alpha-V2O5 (space group Pmmn), P substituting for O (2-fold site), 10% P by DD-PBE0 -> cell spin magnetic moment 1 μ_B, maximum spin magnetic moment on a single atom 0.434 μ_B
monoclinic Cd4SnSe5 (space group C2/m, #12), neutral Sn on the Se site (site 1 of 3), pure-element reservoirs, 30-atom supercell by PBEsol -> defect formation enthalpy ΔHf 1.65 eV
hexagonal YRu6As4 (space group P-6m2, #187) by r2SCAN -> lattice parameter a 7.126 Å, unit-cell parameter c 3.831 Å
Ag7Cu2 (space group C2/m), (100) surface, 17.3 Å film by BEEF-vdW (remark: doubtful: it includes the strain energy of another functional's geometry) -> surface energy γ 1.00 J/m2
TiIrSi (space group Pnma), neutral Ti vacancy, 24-atom cell, from the pure elements by PBEsol -> defect formation enthalpy ΔHf 3.51 eV
CdZnSn2As4 (space group I-4) by r²SCAN+D3(BJ) -> calculated highest occupied to lowest unoccupied eigenvalue gap 0.189 eV
Ca2MgRh3, (10-10)-cut slab, ~10 Å thick, indexed on the ordered crystal's axes, outermost Ca replaced by Sr by PBEsol -> average nearest-neighbor distance ⟨dNN⟩ 2.720 Å, thickness between the outermost atoms 8.564 Å, nearest-neighbour distance from a substitution site to the rest of the slab 3.054 Å
tetragonal Cd4ZnS4Te (space group I-4m2, #119), Br substituting for S (next to 4 Cd), 1 in every 12 substituted by r2SCAN -> lattice parameter a 4.223 Å, unit-cell parameter c 29.84 Å, average distance from the dopant site to its 4 nearest neighbors 2.876 Å, per-atom volume change ΔV/V0 2.940 %
tetragonal Tl5Te2Br (space group I4/mcm, #140), neutral Br vacancy, supercell size: 32 atoms by HSE06 -> calculated highest occupied to lowest unoccupied eigenvalue gap 0.000 eV
Sc3Zn2Ga (space group P4/mmm), (110) surface, 9.3 Å film by vdW-DF3-opt1 -> work function φ 4.07 eV
MgSc3Ir2, (110)-cut slab, ~9 Å thick, indexed on the ordered crystal's axes, outermost Ir replaced by Ni by PBEsol -> calculated energy band gap 0.00 eV
monoclinic americium(II) iodide (space group P21/c, #14) by r²SCAN+SOC -> magnetization M 2.29 μB/atom
hcp copper by PBEsol -> average volume per atom 11.4 Å^3/atom; vs measured: Cu (Fm-3m): volume 11.58 Å³/atom (diffraction)
tetragonal RhPtAl2 (space group P4/mmm, #123) by PBEsol (remark: doubtful: the cell and its end members may not have kept one structure) -> mixing enthalpy with respect to Pm-3m RhAl and Pm-3m PtAl -8.414 meV per atom
hexagonal Y2LuScO6 (space group P-6m2, #187), neutral O vacancy (next to 3 Sc), pure-element reservoirs, 30-atom supercell by r2SCAN -> defect formation enthalpy ΔHf 6.59 eV
InAl3BAs5 (space group R3m), (11-20) surface, 3.9 Å film by HISS (remark: doubtful: it includes the strain energy of another functional's geometry) -> surface energy γ 0.49 J/m2
D03 WTa3 (space group Fm-3m) by r2SCAN -> average volume per atom 17.4 Å^3/atom
monoclinic Y2CrMnO6(010) slab (space group P21/c, #14), 11.3 Å slab by HSE06 (remark: not the ground state) -> surface energy γ 1.26 J/m2
monoclinic Y5TiN6 (space group C2/m, #12) by HSE06 -> calculated energy band gap 0.00 eV
GdIr2 (space group Fd-3m), Zr substituting for Gd, 1 in 8 by r2SCAN -> substitution energy E_sub 0.40 eV
wurtzite zinc sulfide, Ni substituting for Zn, 1 in every 18 substituted by HSE06 -> cell spin magnetic moment 2 μ_B, maximum spin magnetic moment on a single atom 1.550 μ_B
orthorhombic Ti3S (space group Cmcm, #63) by HSE06 (remark: doubtful: it includes the strain energy of another functional's geometry) -> E_f -0.93 eV atom⁻¹
tetragonal CaNiSb2(100) slab (space group P4/nmm, #129), 4.3 Å slab by mBEEF (remark: doubtful: it includes the strain energy of another functional's geometry) -> surface energy γ 0.58 J/m2
TaW5Mo6 (space group Immm), neutral W-on-Mo antisite (next to 2 Ta and 6 W), 24-atom cell by r2SCAN -> D(E) averaged from about 0.4 eV below to about 0.4 eV above EF 0.447 states/eV per atom